Within Boltzmann equation in r²SCAN+rVV10, Cd2Ge2As3P (C2) is found to have a ratio of coherence conductivity κ$_c$ to total lattice thermal conductivity κ$_L$ at 300 K (BTE with the r2SCAN functional) of 0.87 %, a r2SCAN+rVV10 anisotropy ratio (max/min) of the lattice thermal conductivity at 300 K of 1.1, a minimum over directions of the lattice thermal conductivity (LTC) at 300 K using r²SCAN with a dispersion correction of 6.85 W/(m·K), a mean phonon Γ/ω (r2SCAN+vdW, 300 K) of 1.2 % and a direction-averaged lattice contribution to the thermal conductivity at 300 K from Boltzmann transport theory at the r2SCAN level of 7.16 W/(m·K).
Within Boltzmann equation in r²SCAN, orthorhombic platinum hafnium oxide PtHfO$_4$ (Pmn2$_1$, #31) is found to have a ratio of coherence conductivity κ$_c$ to total lattice thermal conductivity κ$_L$ at 300 K (BTE with the r2SCAN functional) of 0.98 %, a κ$_L$ anisotropy (max/min) at 300 K from the r²SCAN phonon BTE of 2.08, a κ$_{lat}$ along the lowest-conductivity axis (T = 300 K, BTE, r²SCAN) of 18.88 W/(m·K), an average frequency-normalised phonon linewidth at 300 K (Boltzmann transport, r2SCAN) of 0.91 % and a direction-averaged lattice contribution to the thermal conductivity at 300 K from Boltzmann transport theory at the r2SCAN level of 26.44 W/(m·K).
HgZn2S3 (Fdd2) was studied in Boltzmann equation in r²SCAN, where its ratio of coherence conductivity κ$_c$ to total lattice thermal conductivity κ$_L$ at 300 K (BTE with the r2SCAN functional) equals 11.22 %, its κ$_L$ anisotropy (max/min) at 300 K from the r²SCAN phonon BTE equals 1.25, its κ$_{lat}$ along the lowest-conductivity axis (T = 300 K, BTE, r²SCAN) equals 1.50 W/(m·K), its average frequency-normalised phonon linewidth at 300 K (Boltzmann transport, r2SCAN) equals 2.18 % and its direction-averaged lattice contribution to the thermal conductivity at 300 K from Boltzmann transport theory at the r2SCAN level equals 1.69 W/(m·K).
rhombohedral magnesium indium selenide (R$\bar{3}$m, #166) was studied in Boltzmann equation in r²SCAN+rVV10, where its ratio of coherence conductivity κ$_c$ to total lattice thermal conductivity κ$_L$ at 300 K (BTE with the r2SCAN functional) equals 2.00 %, its r2SCAN+rVV10 anisotropy ratio (max/min) of the lattice thermal conductivity at 300 K equals 6.1, its κ$_{lat}$ along the lowest-conductivity axis (T = 300 K, BTE, r²SCAN) equals 1.45 W/(m·K), its mean phonon Γ/ω (r2SCAN+vdW, 300 K) equals 1.7 % and its direction-averaged lattice contribution to the thermal conductivity at 300 K from Boltzmann transport theory at the r2SCAN level equals 6.41 W/(m·K).
rhombohedral ordered Bi$_2$Te$_{1.5}$S$_{1.5}$ (R3m, #160) was studied in Boltzmann equation in r²SCAN+rVV10, where its ratio of coherence conductivity κ$_c$ to total lattice thermal conductivity κ$_L$ at 300 K (BTE with the r2SCAN functional) equals 12.22 %, its average frequency-normalised phonon linewidth at 300 K (Boltzmann transport, r2SCAN) equals 4.32 % and its direction-averaged lattice contribution to the thermal conductivity at 300 K from Boltzmann transport theory at the r2SCAN level equals 1.60 W/(m·K).
Within Boltzmann equation in r²SCAN+rVV10, monoclinic strontium neodymium telluride SrNd$_2$Te$_4$ (P2/m, #10) is found to have a ratio of coherence conductivity κ$_c$ to total lattice thermal conductivity κ$_L$ at 300 K (BTE with the r2SCAN functional) of 3.00 %, a r2SCAN+rVV10 anisotropy ratio (max/min) of the lattice thermal conductivity at 300 K of 1.9, a minimum over directions of the lattice thermal conductivity (LTC) at 300 K using r²SCAN with a dispersion correction of 1.96 W/(m·K), a mean phonon Γ/ω (r2SCAN+vdW, 300 K) of 1.1 % and a direction-averaged lattice contribution to the thermal conductivity at 300 K from Boltzmann transport theory at the r2SCAN level of 2.95 W/(m·K).
monoclinic zinc tin oxide ZnSnO$_2$ (C2/m, #12) was studied in Boltzmann equation in r²SCAN, where its ratio of coherence conductivity κ$_c$ to total lattice thermal conductivity κ$_L$ at 300 K (BTE with the r2SCAN functional) equals 16.35 %, its κ$_L$ anisotropy (max/min) at 300 K from the r²SCAN phonon BTE equals 4.15, its κ$_{lat}$ along the lowest-conductivity axis (T = 300 K, BTE, r²SCAN) equals 0.80 W/(m·K), its average frequency-normalised phonon linewidth at 300 K (Boltzmann transport, r2SCAN) equals 4.50 % and its direction-averaged lattice contribution to the thermal conductivity at 300 K from Boltzmann transport theory at the r2SCAN level equals 2.03 W/(m·K).
Within Boltzmann equation in r²SCAN+rVV10, rhombohedral Mg$_3$H$_4$O (R$\bar{3}$m, #166) is found to have a ratio of coherence conductivity κ$_c$ to total lattice thermal conductivity κ$_L$ at 300 K (BTE with the r2SCAN functional) of 2.00 %, a mean phonon Γ/ω (r2SCAN+vdW, 300 K) of 1.4 % and a direction-averaged lattice contribution to the thermal conductivity at 300 K from Boltzmann transport theory at the r2SCAN level of 17.16 W/(m·K).
tetragonal zinc cobalt sulfide ZnCoS$_2$ (P$\bar{4}$m2, #115) was studied in Boltzmann equation in r²SCAN+rVV10, where its ratio of coherence conductivity κ$_c$ to total lattice thermal conductivity κ$_L$ at 300 K (BTE with the r2SCAN functional) equals 0.66 % and its average frequency-normalised phonon linewidth at 300 K (Boltzmann transport, r2SCAN) equals 1.10 %.
Within Boltzmann equation in r²SCAN, orthorhombic MgGaON (Pca2$_1$, #29) is found to have a ratio of coherence conductivity κ$_c$ to total lattice thermal conductivity κ$_L$ at 300 K (BTE with the r2SCAN functional) of 0.48 %, a κ$_L$ anisotropy (max/min) at 300 K from the r²SCAN phonon BTE of 1.58, a κ$_{lat}$ along the lowest-conductivity axis (T = 300 K, BTE, r²SCAN) of 41.44 W/(m·K), an average frequency-normalised phonon linewidth at 300 K (Boltzmann transport, r2SCAN) of 0.42 %, a direction-averaged lattice contribution to the thermal conductivity at 300 K from Boltzmann transport theory at the r2SCAN level of 54.06 W/(m·K) and a r2SCAN orientationally averaged lattice thermal conductivity κ$_{lat}$ for 20 nm grains at 300 K of 10.6 W/(m·K).
tetragonal ordered Hf$_{0.75}$Zr$_{0.25}$O$_2$ (I$\bar{4}$2m, #121) was studied in Boltzmann equation in r²SCAN, where its ratio of coherence conductivity κ$_c$ to total lattice thermal conductivity κ$_L$ at 300 K (BTE with the r2SCAN functional) equals 26.00 %, its κ$_L$ anisotropy (max/min) at 300 K from the r²SCAN phonon BTE equals 1.14, its κ$_{lat}$ along the lowest-conductivity axis (T = 300 K, BTE, r²SCAN) equals 2.87 W/(m·K), its average frequency-normalised phonon linewidth at 300 K (Boltzmann transport, r2SCAN) equals 7.30 % and its direction-averaged lattice contribution to the thermal conductivity at 300 K from Boltzmann transport theory at the r2SCAN level equals 3.13 W/(m·K).
Within Boltzmann equation in r²SCAN, orthorhombic yttrium monoaluminate (Pnma, #62) is found to have a ratio of coherence conductivity κ$_c$ to total lattice thermal conductivity κ$_L$ at 300 K (BTE with the r2SCAN functional) of 5.36 %, a κ$_L$ anisotropy (max/min) at 300 K from the r²SCAN phonon BTE of 1.26, a κ$_{lat}$ along the lowest-conductivity axis (T = 300 K, BTE, r²SCAN) of 9.74 W/(m·K), an average frequency-normalised phonon linewidth at 300 K (Boltzmann transport, r2SCAN) of 1.53 % and a direction-averaged lattice contribution to the thermal conductivity at 300 K from Boltzmann transport theory at the r2SCAN level of 11.29 W/(m·K). Measurements on YAlO3 (Pnma) find a thermal conductivity of 11 W/(m K) (orthorhombic).
orthorhombic Cs$_2$Hg$_2$ZnSnSb$_4$ (Pmn2$_1$, #31) was studied in Boltzmann equation in r²SCAN, where its ratio of coherence conductivity κ$_c$ to total lattice thermal conductivity κ$_L$ at 300 K (BTE with the r2SCAN functional) equals 15.61 % and its average frequency-normalised phonon linewidth at 300 K (Boltzmann transport, r2SCAN) equals 3.53 %.
Within Boltzmann equation in r²SCAN, orthorhombic cesium barium antimonide CsBaSb (Pnma, #62) is found to have a ratio of coherence conductivity κ$_c$ to total lattice thermal conductivity κ$_L$ at 300 K (BTE with the r2SCAN functional) of 9.00 %, a κ$_L$ anisotropy (max/min) at 300 K from the r²SCAN phonon BTE of 1.71, a κ$_{lat}$ along the lowest-conductivity axis (T = 300 K, BTE, r²SCAN) of 0.63 W/(m·K), an average frequency-normalised phonon linewidth at 300 K (Boltzmann transport, r2SCAN) of 2.10 % and a directionally averaged lattice contribution to the thermal conductivity at 300 K (DFT, r2SCAN) of 0.84 W/(m·K).
Within Boltzmann equation in r²SCAN, monoclinic ordered HgAs$_{1.5}$P$_{0.5}$ (P2$_1$, #4) is found to have a ratio of coherence conductivity κ$_c$ to total lattice thermal conductivity κ$_L$ at 300 K (BTE with the r2SCAN functional) of 17.00 %, an average frequency-normalised phonon linewidth at 300 K (Boltzmann transport, r2SCAN) of 3.70 % and a direction-averaged lattice contribution to the thermal conductivity at 300 K from Boltzmann transport theory at the r2SCAN level of 0.60 W/(m·K).
Within Boltzmann equation in r²SCAN+rVV10, monoclinic silver magnesium gallium selenide AgMgGaSe$_3$ (Cm, #8) is found to have a ratio of coherence conductivity κ$_c$ to total lattice thermal conductivity κ$_L$ at 300 K (BTE with the r2SCAN functional) of 6.51 %, a κ$_L$ anisotropy (max/min) at 300 K from the r²SCAN phonon BTE of 1.84, a κ$_{lat}$ along the lowest-conductivity axis (T = 300 K, BTE, r²SCAN) of 1.12 W/(m·K), an average frequency-normalised phonon linewidth at 300 K (Boltzmann transport, r2SCAN) of 3.56 % and a direction-averaged lattice contribution to the thermal conductivity at 300 K from Boltzmann transport theory at the r2SCAN level of 1.50 W/(m·K).
orthorhombic aluminum orthotantalate (Pbcn, #60) was studied in Boltzmann equation in r²SCAN, where its ratio of coherence conductivity κ$_c$ to total lattice thermal conductivity κ$_L$ at 300 K (BTE with the r2SCAN functional) equals 5.53 %, its κ$_L$ anisotropy (max/min) at 300 K from the r²SCAN phonon BTE equals 2.04, its κ$_{lat}$ along the lowest-conductivity axis (T = 300 K, BTE, r²SCAN) equals 6.89 W/(m·K), its average frequency-normalised phonon linewidth at 300 K (Boltzmann transport, r2SCAN) equals 1.23 % and its direction-averaged lattice contribution to the thermal conductivity at 300 K from Boltzmann transport theory at the r2SCAN level equals 11.20 W/(m·K). In the lab, AlTaO4 (C2/m) shows a thermal conductivity of 3.9 W/(m K) (polycrystal, 94.5% dense, 298 K, laser flash with DSC heat capacity).
monoclinic Ag$_2$ZnGeTe$_4$ (Pc, #7) was studied in Boltzmann equation in r²SCAN+rVV10, where its ratio of coherence conductivity κ$_c$ to total lattice thermal conductivity κ$_L$ at 300 K (BTE with the r2SCAN functional) equals 11.14 %, its κ$_L$ anisotropy (max/min) at 300 K from the r²SCAN phonon BTE equals 1.21, its κ$_{lat}$ along the lowest-conductivity axis (T = 300 K, BTE, r²SCAN) equals 0.83 W/(m·K), its average frequency-normalised phonon linewidth at 300 K (Boltzmann transport, r2SCAN) equals 4.24 % and its direction-averaged lattice contribution to the thermal conductivity at 300 K from Boltzmann transport theory at the r2SCAN level equals 0.93 W/(m·K).
Within Boltzmann equation in r²SCAN+rVV10, monoclinic ordered SiTe$_{0.5}$S$_{1.5}$ (P2$_1$, #4) is found to have a ratio of coherence conductivity κ$_c$ to total lattice thermal conductivity κ$_L$ at 300 K (BTE with the r2SCAN functional) of 3.08 %, a κ$_L$ anisotropy (max/min) at 300 K from the r²SCAN phonon BTE of 4.92, a κ$_{lat}$ along the lowest-conductivity axis (T = 300 K, BTE, r²SCAN) of 0.70 W/(m·K), an average frequency-normalised phonon linewidth at 300 K (Boltzmann transport, r2SCAN) of 1.14 % and an isotropically averaged lattice contribution to the thermal conductivity at 300 K (vdW-corrected r2SCAN) of 2.1 W/(m·K).
Within Boltzmann equation in r²SCAN, orthorhombic intermetallic CaMg$_4$SnBi$_2$ (Amm2, #38) is found to have a ratio of coherence conductivity κ$_c$ to total lattice thermal conductivity κ$_L$ at 300 K (BTE with the r2SCAN functional) of 7.38 %, a κ$_L$ anisotropy (max/min) at 300 K from the r²SCAN phonon BTE of 2.16, a κ$_{lat}$ along the lowest-conductivity axis (T = 300 K, BTE, r²SCAN) of 1.10 W/(m·K), an average frequency-normalised phonon linewidth at 300 K (Boltzmann transport, r2SCAN) of 2.79 % and a direction-averaged lattice contribution to the thermal conductivity at 300 K from Boltzmann transport theory at the r2SCAN level of 1.74 W/(m·K).
Within Boltzmann equation in r²SCAN, rhombohedral nickel platinum oxide NiPtO$_3$ (R$\bar{3}$, #148) is found to have a ratio of coherence conductivity κ$_c$ to total lattice thermal conductivity κ$_L$ at 300 K (BTE with the r2SCAN functional) of 0.62 % and an average frequency-normalised phonon linewidth at 300 K (Boltzmann transport, r2SCAN) of 0.74 %.
Within Boltzmann equation in r²SCAN, Zn2AlTaN4 (Pm) is found to have a ratio of coherence conductivity κ$_c$ to total lattice thermal conductivity κ$_L$ at 300 K (BTE with the r2SCAN functional) of 3.50 %, a κ$_L$ anisotropy (max/min) at 300 K from the r²SCAN phonon BTE of 1.68, a κ$_{lat}$ along the lowest-conductivity axis (T = 300 K, BTE, r²SCAN) of 8.24 W/(m·K), an average frequency-normalised phonon linewidth at 300 K (Boltzmann transport, r2SCAN) of 2.49 % and a directionally averaged lattice contribution to the thermal conductivity at 300 K (DFT, r2SCAN) of 10.2 W/(m·K).
monoclinic gadolinium lutetium oxide GdLuO$_3$ (C2, #5) was studied in Boltzmann equation in r²SCAN, where its ratio of coherence conductivity κ$_c$ to total lattice thermal conductivity κ$_L$ at 300 K (BTE with the r2SCAN functional) equals 6.67 % and its average frequency-normalised phonon linewidth at 300 K (Boltzmann transport, r2SCAN) equals 1.57 %.
rutile germanium(IV) oxide (P4$_2$/mnm, #136) was studied in Boltzmann equation in r²SCAN, where its ratio of coherence conductivity κ$_c$ to total lattice thermal conductivity κ$_L$ at 300 K (BTE with the r2SCAN functional) equals 0.56 %, its κ$_L$ anisotropy (max/min) at 300 K from the r²SCAN phonon BTE equals 1.60, its lattice thermal conductivity along the least conductive direction at 300 K (r2SCAN) equals 39.0 W/(m·K), its average frequency-normalised phonon linewidth at 300 K (Boltzmann transport, r2SCAN) equals 0.86 % and its direction-averaged lattice contribution to the thermal conductivity at 300 K from Boltzmann transport theory at the r2SCAN level equals 46.76 W/(m·K). As measured, GeO2 (P42/mnm) has a thermal conductivity of 52.9 W/(m K) (film, 1100 nm, along c, 300 K, time-domain thermoreflectance).